Formula  Symmetry  System  Functional  Result  measured
cesium cadmium tribromide (CsCdBr3)  P6_3/mmc, no. 194  -  PBE  volume 37.6 Å^3/atom  CsCdBr3 (P63mc): volume 34.87 Å³/atom (293 K, diffraction)
β-TaNO  P2_1/c, no. 14  -  PBEsol  lattice parameter along the a axis 4.959 Å; b-axis lattice constant 5.030 Å; lattice parameter c 5.178 Å; ρ 11.01 g/cm³; average nearest-neighbor distance ⟨dNN⟩ 2.024 Å; β (conventional cell) 99.86 deg  a = 4.968, b = 5.037, c = 5.185 Å (powder, on the paper's own axes)
CsAgF3  I4/mcm, no. 140  (1 0 0) face, 12.6 Å slab  WC  calculated Eg 0.00 eV  -
Tl3VSe4  I-43m, no. 217  P at the Se position (P_Se), 6.25% P-doped  PBEsol  lattice parameter along the a axis 7.612 Å; average nearest-neighbor distance at the doped site 2.249 Å; per-atom volume change ΔV/V0 -1.436 %  -